How well do first-principles methods describe Na2Sb(SO4)F3 (Cmce)?

### Volume
| source | value | notes |
|---|---|---|
| r2SCAN | 13.5 Å³/atom | calculated |
| lab | 13.58 Å³/atom | diffraction |